We ran PBE+D3(BJ) on an InAlPAs(11-20) slab (space group R3m, No. 160) (thickness t = 8.1 Å) and found that its ionization energy is 5.34 eV.

We ran PBE+D3(BJ) on NaCl-type AlAs and found that its volume is 18.0 Å³/atom. Experimentally, AlAs (F-43m) has a volume of 22.67 Å³/atom (diffraction).

We ran hybrid DFT (HSE06) on an AgScS2(11-20) slab (space group R3m, No. 160) (thickness t = 5.6 Å) and found that its electron affinity is 3.52 eV.

When substitutional Zn on the Fe site (Zn_Fe) (next to 8 Fe) in Fe9Co7 (space group Pm-3m, No. 221) (substitution level 1/18) is calculated with DFT-PBEsol, the density of states within about 0.4 eV of the Fermi level is 0.726 states/eV per atom, the spin polarisation near the Fermi level is -52.53 %, the net spin moment of the cell is 69.41 μB and the largest spin moment on one atom is 2.663 μB.

When the (11-20) surface of CdHg2S3 (space group P3m1) (6.2 Å film) is calculated with DFT-PBEsol, the calculated smallest direct gap is 1.080 eV.

We ran DFT (LDA) on a zinc-blende GaSb(110) slab (thickness t = 10.7 Å) and found that its electron affinity is 4.29 eV. In experiments on it, the electron affinity is 4.06 eV (single crystal, (110) face, photoelectric threshold minus gap).

When a BaNiS2(100) slab (space group P4/nmm, No. 129) (thickness t = 6.5 Å) is calculated with DFT-PBEsol, the surface energy is 0.74 J/m2.

When Lu2S3 (space group R-3c) is calculated with DFT-PBEsol, the mean electronic relative permittivity is 6.708, the long-wavelength refractive index (mean over directions) is 2.590 and the birefringence (extraordinary less ordinary index) is -0.017.

When substitutional Pb on the Al site (Pb_Al) in AlGaO3 (space group P-1, No. 2) (substitution level 1/6) is calculated with PW91 (remark: doubtful), the net spin moment of the cell is 0.958 μB.

When substitutional P on the O site (P_O) (next to 1 Sc and 2 Ta) in ScTaO4 (space group Cmmm, No. 65) (doped at 1 in 16, biaxially strained by -3% in the (100) plane (tetragonal {110})) is calculated with DFT-PBE, the net spin moment of the cell is 1 μB and the largest spin moment on one atom is 0.516 μB.

When substitutional Te on the P site (Te_P) (site 2 of 3) in In5AlP6 (space group P-4m2, No. 115) (substitution level 1/12) is calculated with PBE+D3(BJ) (remark: doubtful: it includes the strain energy of another functional's geometry), the substitution energy is 1.01 eV.

We ran DFT-PBEsol on the (0001) surface of GdCl3 (space group P63/m) (8.1 Å film) and found that its largest spin moment on one atom is 6.933 μB.

When a neutral vacancy on the Si sublattice (V_Si) (6-fold site) in ordered Ge1.5Si1.5N4 (space group Imm2, No. 44) (periodic cell with 28 atoms) is calculated with DFT-PBE, the mean outward shift of the defect site's first shell of neighbours is 0.392 Å and the largest shift of a host atom is 0.668 Å.

When a D019 MoCo3(0001) slab (thickness t = 8.2 Å) is calculated with EAM (force field), the surface energy is 1.77 J/m2.

When Al3Ag (space group Pm-3m, No. 221) is calculated with DFT-PBEsol, the volume is 16.4 Å³/atom.

We ran DFT (LDA) on Al2In2AsSb3 (space group Amm2) (remark: doubtful) and found that its shear modulus (Hill average) is 24.81 GPa, its Young's modulus (Hill average) is 64.54 GPa, its Poisson's ratio (Hill average) is 0.300, its Vickers hardness (empirical estimate) is 3.746 GPa, its longitudinal speed of sound in a polycrystal is 4.123 km/s and its transverse speed of sound in a polycrystal is 2.201 km/s.

When a neutral vacancy on the Pb sublattice (V_Pb) in cubic perovskite PbSnO3 (vs. pure elements, 40 atoms/cell) is calculated with PET-OMAD-S (machine-learned potential), the formation energy is 3.52 eV.

We ran DFT-PBE on MgGeAsP (space group I212121, No. 24) and found that its formation energy is -0.30 eV/atom.

We ran bond-order (force field) on ordered CdTe0.125Se0.875 (space group P3m1, No. 156) and found that its volume is 28.3 Å³/atom.

We ran DFT-PBE on a neutral vacancy on the W sublattice (V_W) in TaWS2Se2 (space group P3m1, No. 156) (periodic cell with 24 atoms) and found that its density of states within about 0.4 eV of the Fermi level is 0.632 states/eV per atom.

We ran DFT-PBEsol on Zn3F2Br4 (space group I4/mmm, No. 139) and found that its elastic constant C44 is 8.67 GPa, its highest zone-centre vibration of the computed cell is 506.7 cm⁻¹, its Poisson's ratio (Hill average) is 0.326, its longitudinal speed of sound in a polycrystal is 3.718 km/s, its transverse speed of sound in a polycrystal is 1.890 km/s and its elastic Debye temperature is 218.6 K.

We ran DFT-PBEsol on ordered Ge0.25Si0.75 (space group P3m1, No. 156) and found that its calculated band gap is 0.24 eV.

We ran DFT-PBEsol on a neutral Al antisite on the Cd site (Al_Cd) in spinel CdAl2O4 (vs. pure elements, 28 atoms/cell) (remark: doubtful: it includes the strain energy of another functional's geometry) and found that its formation energy is -1.90 eV.

When the (001) surface of In (space group I-43d) (5.6 Å film) is calculated with DFT (r2SCAN), the density of states within about 0.2 eV of the Fermi level is 0.414 states/eV per atom.